First-principles data

- Hf2Ta3 (C2/m): PET-OMat-S (machine-learned potential) VRH shear modulus G 31.53 GPa, Young's modulus E in the Hill approximation 87.78 GPa, isotropic Poisson ratio (VRH) 0.392, polycrystalline longitudinal sound velocity 3.423 km s⁻¹, transverse elastic wave velocity in the polycrystal 1.444 km s⁻¹, elastic Debye temperature θD 179.8 K [observed: Hf2Ta3 (alloy, Im-3m): Debye temperature 170.9 K (calorimetric, T^3 term of low-temperature heat capacity)]
- TiRuRhIn (F-43m): SevenNet-0 (machine-learned potential) VRH shear modulus G 16.11 GPa, Young's modulus E in the Hill approximation 46.97 GPa, c11 220.0 GPa, c12 168.8 GPa, c44 11.69 GPa, isotropic Poisson ratio (VRH) 0.458
- ZnIn2Se2S2 (Cmm2): PET-OMat-S (machine-learned potential) VRH shear modulus G 20.06 GPa, Young's modulus E in the Hill approximation 51.01 GPa, maximum zone-centre vibrational frequency of the computational cell 294.9 1/cm, excess enthalpy over a mechanical mixture of P-42m ZnIn2Se4 and P-42m ZnIn2S4 2.203 meV/atom, isotropic Poisson ratio (VRH) 0.271, polycrystalline longitudinal sound velocity 3.719 km s⁻¹
- FeCo4Ni2 (R3m): MACE-MPA-0 (machine-learned potential) VRH shear modulus G 75.33 GPa, Young's modulus E in the Hill approximation 198.1 GPa, c11 320.9 GPa, c12 122.3 GPa, c13 91.23 GPa, c33 350.5 GPa
- Ca2MgSe3 (Immm): PET-OMat-S+D3(BJ) (machine-learned potential) VRH shear modulus G 36.00 GPa, Young's modulus E in the Hill approximation 89.07 GPa, isotropic Poisson ratio (VRH) 0.237, polycrystalline longitudinal sound velocity 5.106 km s⁻¹, transverse elastic wave velocity in the polycrystal 2.998 km s⁻¹, elastic Debye temperature θD 345.0 K
- Ca12SnSi3O4 (Pm): MACE-MPA-0 (machine-learned potential) (remark: doubtful) VRH shear modulus G 43.35 GPa, Young's modulus E in the Hill approximation 104.7 GPa, maximum zone-centre vibrational frequency of the computational cell 371.8 1/cm, isotropic Poisson ratio (VRH) 0.207, polycrystalline longitudinal sound velocity 6.443 km s⁻¹, transverse elastic wave velocity in the polycrystal 3.916 km s⁻¹
- Al2Si2O7 (P21/c): rigid-ion Morse (force field) VRH shear modulus G 85.48 GPa, Young's modulus E in the Hill approximation 215.8 GPa, isotropic Poisson ratio (VRH) 0.263, polycrystalline longitudinal sound velocity 8.976 km s⁻¹, transverse elastic wave velocity in the polycrystal 5.093 km s⁻¹, elastic Debye temperature θD 778.0 K
- SrZnBiSb (I4/mmm): DFT (PBEsol) VRH shear modulus G 23.90 GPa, Young's modulus E in the Hill approximation 59.85 GPa, c11 84.38 GPa, c12 42.38 GPa, c13 23.20 GPa, c33 44.19 GPa
- RbHI2 (I4/mcm): HSE06 hybrid DFT VRH shear modulus G 4.34 GPa, Young's modulus E in the Hill approximation 11.08 GPa, c11 15.90 GPa, c12 8.45 GPa, c13 4.40 GPa, c33 10.76 GPa
- Nb10CuRh (C2/m): MACE-MPA-0 (machine-learned potential) VRH shear modulus G 46.73 GPa, Young's modulus E in the Hill approximation 129.3 GPa, maximum zone-centre vibrational frequency of the computational cell 220.2 1/cm, isotropic Poisson ratio (VRH) 0.383, polycrystalline longitudinal sound velocity 5.316 km s⁻¹, transverse elastic wave velocity in the polycrystal 2.312 km s⁻¹
- GdScSb (P4/nmm): MACE-MPA-0 (machine-learned potential) VRH shear modulus G 32.44 GPa, Young's modulus E in the Hill approximation 84.13 GPa, c11 105.5 GPa, c12 60.05 GPa, c13 41.08 GPa, c33 124.6 GPa
- TaNb2Mo3 (Cmm2): SevenNet-l3i5 (machine-learned potential) VRH shear modulus G 33.23 GPa, Young's modulus E in the Hill approximation 94.97 GPa, isotropic Poisson ratio (VRH) 0.429, polycrystalline longitudinal sound velocity 5.010 km s⁻¹, transverse elastic wave velocity in the polycrystal 1.768 km s⁻¹, elastic Debye temperature θD 232.4 K
- V4Co5 (I4/mmm): PET-OMat-S (machine-learned potential) VRH shear modulus G 83.63 GPa, Young's modulus E in the Hill approximation 222.1 GPa, c11 305.0 GPa, c12 165.6 GPa, c13 181.3 GPa, c33 272.6 GPa
- Ga2Al2PAs3 (Pmm2): GFN1-xTB (tight binding) VRH shear modulus G 31.12 GPa, Young's modulus E in the Hill approximation 80.29 GPa, isotropic Poisson ratio (VRH) 0.290, Vickers hardness predicted by an empirical model 4.699 GPa, polycrystalline longitudinal sound velocity 5.036 km s⁻¹, transverse elastic wave velocity in the polycrystal 2.740 km s⁻¹
- Zn3SiGe2P6 (C2): MACE-MPA-0 (machine-learned potential) VRH shear modulus G 35.30 GPa, Young's modulus E in the Hill approximation 91.71 GPa, maximum zone-centre vibrational frequency of the computational cell 401.5 1/cm, excess enthalpy over a mechanical mixture of P-4m2 ZnGeP2 and P-4m2 ZnSiP2 -3.130 meV/atom, isotropic Poisson ratio (VRH) 0.299, polycrystalline longitudinal sound velocity 5.701 km s⁻¹
- Fe3Co6Ni2Pd4 (Cm): EAM (force field) VRH shear modulus G 51.10 GPa, Young's modulus E in the Hill approximation 138.6 GPa, maximum zone-centre vibrational frequency of the computational cell 271.3 1/cm, isotropic Poisson ratio (VRH) 0.356, polycrystalline longitudinal sound velocity 4.893 km s⁻¹, transverse elastic wave velocity in the polycrystal 2.316 km s⁻¹